Calculated properties

| crystal | space group | system | experiment | theory | remark | result |
|---|---|---|---|---|---|---|
| SrPbZr₂O₆ | Pmm2, #25 | at 2.5 GPa | - | HSE06@PBE | - | calculated min. direct gap 4.942 eV |
| cubic AlF₃ | - | (001)-plane biaxial strain: -3% | - | LDA | doubtful | direction-averaged hole mass mh (harmonic mean) 2.132 m₀ |
| BaSc₂TiO₆ | R32, #155 | at 5 GPa | - | MACE-MPA-0 (machine-learned potential) | - | volume per atom 13.0 Å³ per atom |
| body-centered cubic Au | - | - | - | r2SCAN | - | mean Fermi speed 14.96 10⁵ m/s |
| CaTaNb2O6 | Amm2 | - | - | LDA | - | E_f -2.72 eV per atom |
| rutile GeO₂ | - | at 9 GPa | GeO2 (C4 (rutile) type, P42/mnm) at ambient pressure: a = 4.4, c = 2.87 Å; GeO2 (α, tetragonal, P42/mnm) at ambient pressure: density 6.239 g/cm³ (293 K) | PBEsol | - | lattice parameter along the a axis 4.360 angstrom; lattice parameter c 2.869 angstrom; density ρ 6.371 g/cm³; average distance from each atom to its closest neighbor 1.871 angstrom; minimum first-shell distance around O 1.871 angstrom; maximum distance from O to its first-shell neighbors 1.881 angstrom |
| In₃PAs₂ | P3m1, #156 | - | - | PET-OMat-S (machine-learned potential) | - | bulk modulus B 51 GPa |
| ottemannite Sn₂S₃ | - | (010)-plane biaxial strain: +2% | - | rVV10 | without LO-TO splitting | top zone-centre optical mode 290 cm⁻¹ |
| Zn₃O₂S | Imm2, #44 | at 12 GPa | - | PBEsol | - | calculated energy gap 0.62 eV |
| In₅AlP₆ | P4̄m2, #115 | - | - | MACE-MPA-0 (machine-learned potential) | - | elastic stiffness constant C44 42.83 GPa; Poisson's ratio from the Hill-averaged bulk and shear moduli 0.313; calculated Vickers hardness (empirical relation) 4.670 GPa; polycrystalline longitudinal elastic wave velocity vl 5.171 km s⁻¹; polycrystalline transverse sound velocity 2.696 km s⁻¹; ΘD (elastic) 304.7 K |
| KO₃Cl | R3m, #160 | with the lattice vectors of KO₃Br | unstrained KO3Cl (P21/m): highest zone-centre phonon 982 cm⁻¹ (Raman) | PBE | doubtful; without LO-TO splitting | top zone-centre optical mode 874 cm⁻¹ |
| CaTiO₃ | Pm3̄m, #221 | with the lattice vectors of PbTiO₃ | - | PBEsol | - | average distance from each atom to its closest neighbor 2.123 angstrom; average of the 12 shortest interatomic distances from the Ca site 2.773 angstrom |
| YIn₂AlO₆ | R3, #146 | +1.6% axial strain along [0001] at fixed cross-section | - | AM05 | - | effective mass of electrons 0.30 m₀ |
| zinc blende ScN | - | - | ScN (Fm-3m): electronic permittivity 8.3 (film, spectroscopic ellipsometry) | LDA | - | mean clamped-ion dielectric constant 6.752 |
| Ag₅CuIn₂ | Pmm2, #25 | - | - | MACE-MPA-0 (machine-learned potential) | - | E_f -0.02 eV per atom |
| InGaN₂ | P3m1, #156 | - | - | revPBE+D3(BJ) | doubtful: the gap is so narrow that the bands may be inverted | effective mass of electrons 0.04 m₀ |
| V₄Si₃Sb₅ | P4̄m2, #115 | - | - | PBE | - | volume per atom 17.7 Å³ per atom |
| Sr2BiTaO6 | Pmm2 | - | - | PBEsol | - | volume per atom 16.7 Å³ per atom |
| AuAg₃In₃Ga | Amm2, #38 | - | - | rSCAN | doubtful: it includes the strain energy of another functional's geometry | E_f -0.01 eV per atom |
| Hf₂SSe₃ | P3m1, #156 | (0001)-plane biaxial strain: -1% | - | LDA | - | volume per atom 22.2 Å³ per atom |
| Hf2Zr2NbN5 | I4/mmm | - | - | rSCAN | - | electronic DOS in a window of about ±0.2 eV centered on the Fermi energy 0.300 states/eV per atom |
| La₂NiSnO₆ | P4/mmm, #123 | - | - | AM05 | - | total magnetic moment per atom 0.04 μB/atom |
| WP | P6₃/mmc, #194 | - | WP (Pnma): volume 14.39 Å³/atom (diffraction) | PW91 | - | volume per atom 14.7 Å³ per atom |
| WMo₃S₄Se₄ | Cm, #8 | - | - | LDA | doubtful | effective mass of electrons 0.54 m₀ |